Benchmark for VO2(M1)

### Formation energy
| source | value | notes |
|---|---|---|
| r2SCAN+rVV10 | -2.68 eV/atom | calculated |
| PBE | -2.342 eV/atom | calculated |
| r2SCAN+U | -2.456 eV/atom | calculated |
| HSE06 | -2.576 eV/atom | calculated |
| r2SCAN+U+rVV10 | -2.464 eV/atom | calculated |
| r2SCANh | -2.696 eV/atom | calculated |
| r2SCAN | -2.623 eV/atom | calculated |
| measured | -172 kcal/mol, or -2.486 eV/atom | formation enthalpy, 298 K |
| measured | -342 kcal/mol for V2O4, or -2.47 eV/atom | formation enthalpy, 298 K |
| measured | -1427.2 kJ/mol for V2O4, or -2.4653 eV/atom | formation enthalpy, alpha, 298 K |

### Volume
| source | value | notes |
|---|---|---|
| r2SCAN+U | 9.88 Å³/atom | calculated |
| r2SCAN+U+rVV10 | 9.81 Å³/atom | calculated |
| r2SCAN+rVV10 | 9.65 Å³/atom | calculated |
| r2SCANh | 9.79 Å³/atom | calculated |
| PBE | 9.95 Å³/atom | calculated |
| HSE06 | 9.87 Å³/atom | calculated |
| r2SCAN | 9.73 Å³/atom | calculated |
| measured | 9.84 Å³/atom | diffraction |
| measured | 9.79 Å³/atom | diffraction |

### Lattice thermal conductivity at 300 K
| source | value | notes |
|---|---|---|
| r2SCAN+U | 5.4 W/(m K) | calculated |
| measured | 3.5 W/(m K) | thermal conductivity, polycrystal, 99% dense, 295 K, laser flash |

### Cohesive energy
| source | value | notes |
|---|---|---|
| r2SCAN+rVV10 | 6.22 eV/atom | calculated |
| r2SCAN | 6.07 eV/atom | calculated |
| PBE | 6.22 eV/atom | calculated |
| measured | 5.96 eV per atom | heats of formation |

### Static dielectric constant
| source | value | notes |
|---|---|---|
| r2SCAN+U, with PBEsol+U's ε∞ | 221.9 | calculated |
| measured | 30 | monoclinic, low-temperature insulating phase, approximate |

### Curie-Weiss temperature
| source | value | notes |
|---|---|---|
| r2SCAN+U | 109 K | calculated |
| r2SCAN+U fit to orders | 295 K | calculated |
| r2SCAN+U+rVV10 fit to orders | 107 K | calculated |
| measured | -720 K | - |

### Highest zone-center phonon (calculated without LO-TO splitting)
| source | value | notes |
|---|---|---|
| r2SCAN+U | 820 cm⁻¹ | calculated |
| PBEsol+U | 801 cm⁻¹ | calculated |
| measured | 710 cm⁻¹ | low-temperature phase, infrared-active, E perpendicular to a_m, infrared spectroscopy |

### Bulk modulus
| source | value | notes |
|---|---|---|
| r2SCAN+U | 197 GPa | calculated |
| r2SCAN+U+rVV10 | 224 GPa | calculated |
| measured | 194 GPa | monoclinic M1, single crystal, 300 K, single-crystal XRD equation of state |
| measured | 213 GPa | monoclinic M1, 300 K, high-pressure powder XRD |

### Band gap
| source | value | notes |
|---|---|---|
| G0W0 from HSE06 | 1.85 eV | calculated |
| r2SCAN+U+rVV10 | 0.47 eV | calculated |
| GW (G0W0 from HSE06) | 1.73 eV | calculated |
| r2SCAN+U | 0.51 eV | calculated |
| r2SCAN | 0.00 eV | calculated |
| r2SCANh | 1.68 eV | calculated |
| r2SCAN+rVV10 | 0.00 eV | calculated |
| HSE06 | 1.25 eV | calculated |
| PBE | 0.00 eV | calculated |
| measured | 0.6 eV | optical gap, monoclinic M1 |
| measured | 0.7 eV | monoclinic, low-temperature semiconducting phase |
| measured | 0.62 eV | optical gap, monoclinic, semiconducting phase, just below the 340 K transition, optical measurements |

### Density
| source | value | notes |
|---|---|---|
| r2SCAN+U+rVV10 | 4.68 g/cm³ | calculated |
| r2SCAN | 4.72 g/cm³ | calculated |
| HSE06 | 4.65 g/cm³ | calculated |
| r2SCAN+rVV10 | 4.76 g/cm³ | calculated |
| r2SCAN+U | 4.64 g/cm³ | calculated |
| r2SCANh | 4.69 g/cm³ | calculated |
| PBE | 4.62 g/cm³ | calculated |
| measured | 4.654 g/cm³ | - |
| measured | 4.65 g/cm³ | - |